First-principles data

When TaVF [Cm] is calculated with LDA (remark: without LO-TO splitting), the ω<sub>max</sub>(Γ) is 420 cm^-1.
When SnZnSe<sub>2</sub> [R3m, no. 160] is calculated with SevenNet-l3i5+D3(BJ) (machine-learned potential) (remark: without LO-TO splitting), the ω<sub>max</sub>(Γ) is 235 cm^-1.
We ran PBE on Al<sub>4</sub>C<sub>2</sub>Si [R-3m, no. 166] (remark: without LO-TO splitting) and found that its ω<sub>max</sub>(Γ) is 804 cm^-1.
When Fe<sub>3</sub>Co<sub>2</sub>Pd [Cmmm, no. 65] is calculated with EAM (force field) (remark: doubtful: it relaxed to a cell whose proportions differ from the given one's by over 8%; without LO-TO splitting), the ω<sub>max</sub>(Γ) is 309 cm^-1.
We ran PET-OMat-S (machine-learned potential) on Sn<sub>2</sub>GeSeTe<sub>2</sub> [P3m1, no. 156] (remark: without LO-TO splitting) and found that its ω<sub>max</sub>(Γ) is 157 cm^-1.
We ran PET-MAD-S 1.6 (machine-learned potential) on ordered ZnS<sub>0.2</sub>Se<sub>0.8</sub> [I-4m2, no. 119] (remark: without LO-TO splitting) and found that its ω<sub>max</sub>(Γ) is 296 cm^-1.
We ran PBE on SrAg<sub>2</sub>Hg [Cmcm, no. 63] (remark: without LO-TO splitting) and found that its ω<sub>max</sub>(Γ) is 130 cm^-1.
We ran PET-OMat-S (machine-learned potential) on CoAu<sub>3</sub>Cu<sub>2</sub>Sn<sub>6</sub> [P-3m1, no. 164] (remark: without LO-TO splitting) and found that its ω<sub>max</sub>(Γ) is 245 cm^-1.
When ordered W<sub>0.5</sub>Mo<sub>0.5</sub>O<sub>3</sub> [Pm, no. 6] is calculated with rVV10 (remark: without LO-TO splitting), the ω<sub>max</sub>(Γ) is 1001 cm^-1.
We ran PET-OMat-S+D3(BJ) (machine-learned potential) on Ti<sub>3</sub>Pt<sub>3</sub>Ge<sub>2</sub>Si [I-4m2, no. 119] (remark: without LO-TO splitting) and found that its ω<sub>max</sub>(Γ) is 344 cm^-1.
When ordered Zr<sub>0.2</sub>Ti<sub>0.8</sub>N [I4/m, no. 87] is calculated with PBEsol (remark: without LO-TO splitting), the ω<sub>max</sub>(Γ) is 637 cm^-1.
We ran rigid-ion Morse (force field) on titanium orthosilicate [Cmmm, no. 65] (remark: without LO-TO splitting) and found that its ω<sub>max</sub>(Γ) is 953 cm^-1.
We ran SevenNet-0+D3(BJ) (machine-learned potential) on WMoTe4 [Cm] (remark: without LO-TO splitting) and found that its ω<sub>max</sub>(Γ) is 226 cm^-1.
We ran MACE-MPA-0 (machine-learned potential) on Ni<sub>3</sub>AuIn<sub>2</sub> [I4mm, no. 107] (remark: without LO-TO splitting) and found that its ω<sub>max</sub>(Γ) is 204 cm^-1.
When ZrWTe<sub>8</sub> [P422, no. 89] is calculated with PBE (remark: without LO-TO splitting), the ω<sub>max</sub>(Γ) is 198 cm^-1.
We ran PET-MAD-S 1.6 (machine-learned potential) on TiNbSi<sub>4</sub> [Amm2, no. 38] (remark: without LO-TO splitting) and found that its ω<sub>max</sub>(Γ) is 459 cm^-1.
We ran EAM (force field) on Ni<sub>2</sub>Cu<sub>3</sub> [C2/m, no. 12] (remark: without LO-TO splitting) and found that its ω<sub>max</sub>(Γ) is 256 cm^-1.
When ordered Cd<sub>0.8</sub>Hg<sub>0.2</sub>S [R3m, no. 160] is calculated with Stillinger-Weber (force field) (remark: without LO-TO splitting), the ω<sub>max</sub>(Γ) is 380 cm^-1.
We ran SevenNet-0 (machine-learned potential) on Ti2N2O [Cmc21] (remark: without LO-TO splitting) and found that its ω<sub>max</sub>(Γ) is 726 cm^-1.
We ran PBE on TaNbCP [P-6m2, no. 187] (remark: without LO-TO splitting) and found that its ω<sub>max</sub>(Γ) is 542 cm^-1.
When Ga<sub>2</sub>AlPAs<sub>2</sub> [Cm, no. 8] is calculated with SevenNet-l3i5 (machine-learned potential) (remark: without LO-TO splitting), the ω<sub>max</sub>(Γ) is 404 cm^-1.
We ran PET-OMat-S (machine-learned potential) on NbVN<sub>2</sub> [P3m1, no. 156] (remark: without LO-TO splitting) and found that its ω<sub>max</sub>(Γ) is 571 cm^-1.
We ran SevenNet-0+D3(BJ) (machine-learned potential) on BiSbTe<sub>3</sub> [P2/m, no. 10] (remark: without LO-TO splitting) and found that its ω<sub>max</sub>(Γ) is 157 cm^-1. In experiments on BiSbTe3 (alloy, R-3m), the highest zone-centre phonon is 155.5 cm⁻¹ (Raman).
We ran MACE-MPA-0+D3(BJ) (machine-learned potential) on ordered GaP<sub>0.8</sub>As<sub>0.2</sub> [Cm, no. 8] (remark: without LO-TO splitting) and found that its ω<sub>max</sub>(Γ) is 370 cm^-1.
When WMoSSe<sub>3</sub> [Pmn2<sub>1</sub>, no. 31] is calculated with PET-OMat-S+D3(BJ) (machine-learned potential) (remark: without LO-TO splitting), the ω<sub>max</sub>(Γ) is 400 cm^-1.
When Zn<sub>2</sub>NCl [P3m1, no. 156] is calculated with PBE+D3(BJ) (remark: without LO-TO splitting), the ω<sub>max</sub>(Γ) is 587 cm^-1.
When MgAl4 [C2/m] is calculated with MEAM (force field) (remark: without LO-TO splitting), the ω<sub>max</sub>(Γ) is 290 cm^-1.
We ran PET-OMAD-S+D3(BJ) (machine-learned potential) on In<sub>5</sub>GaSe<sub>6</sub> [Cm, no. 8] (remark: without LO-TO splitting) and found that its ω<sub>max</sub>(Γ) is 259 cm^-1.
We ran MACE-MPA-0 (machine-learned potential) on Cd2Hg3ZnTe6 [Cm] (remark: without LO-TO splitting) and found that its ω<sub>max</sub>(Γ) is 151 cm^-1.
When TiWMoNi [F-43m, no. 216] is calculated with SevenNet-0 (machine-learned potential) (remark: without LO-TO splitting), the ω<sub>max</sub>(Γ) is 192 cm^-1.
When Ni2AlAs [Pmc21] is calculated with MACE-MPA-0 (machine-learned potential) (remark: without LO-TO splitting), the ω<sub>max</sub>(Γ) is 309 cm^-1.
When Au<sub>6</sub>Cu [R-3m, no. 166] is calculated with EAM (force field) (remark: without LO-TO splitting), the ω<sub>max</sub>(Γ) is 227 cm^-1.